Simulation summary

Q: What does DFT (r2SCAN) give for BeAg2SiS4 (Pc)?
A: The volume per atom is 19 Å^3/atom.

Task: estimate the DFT (r2SCAN) result for K2Zn5As4 (Cmcm).
Answer: volume per atom 21 Å^3/atom
Experiment gives K2Zn5As4 (Cmcm) a volume of 21.57 Å³/atom (173 K, diffraction).

Task: estimate the r2SCAN0 result for Bi11GaF36 (bismuth gallium fluoride) (C2).
Answer: volume per atom 13 Å^3/atom

Q: What does DFT (r2SCAN) give for Nd3Ni2Sn7 intermetallic (Cmmm)?
A: The volume per atom is 24 Å^3/atom.

Q: What does DFT (r2SCAN) give for hcp Ho (P63/mmc)?
A: The volume per atom is 32 Å^3/atom.
Experiment gives it a volume of 31.12 Å³/atom (diffraction).

Q: What does r2SCAN+rVV10 give for Hg2ZnTe3 (Imm2)?
A: The volume per atom is 32 Å^3/atom.

Task: estimate the r2SCAN+rVV10 result for zirconium dichloride (P63/mmc).
Answer: volume per atom 21 Å^3/atom
In experiments on ZrCl2 (R3m), the volume is 21.33 Å³/atom (diffraction).

Q: What does hybrid DFT (HSE06) give for La24GaAl7O48 (Cm)?
A: The volume per atom is 16 Å^3/atom.

Task: estimate the DFT (r2SCAN) result for BaPdAs (barium palladium arsenide) (P-6m2).
Answer: volume per atom 26 Å^3/atom

Q: What does DFT (r2SCAN) give for YPd2Cu2Ag intermetallic (Imm2)?
A: The volume per atom is 16 Å^3/atom.

Task: estimate the DFT (r2SCAN) result for Ta3CAs (Cmcm) (non-spin-polarized).
Answer: volume per atom 15 Å^3/atom

Q: What does DFT (r2SCAN) give for Mn4Fe2Ga3 intermetallic (C2/m)?
A: The volume per atom is 14 Å^3/atom.

Task: estimate the DFT (r2SCAN) result for Ca3AgO4 (Pm-3m).
Answer: volume per atom 13 Å^3/atom

Q: What does r2SCAN+rVV10 give for CaAsS3 (C2/m)?
A: The volume per atom is 25 Å^3/atom.

Q: What does DFT (r2SCAN) give for Pd30In2Bi8O (palladium indium bismuth oxide) (P4/mmm) (non-spin-polarized)?
A: The volume per atom is 17 Å^3/atom.

Task: estimate the hybrid DFT (HSE06) result for Fe8NiLi16B7O32 (C2).
Answer: volume per atom 10 Å^3/atom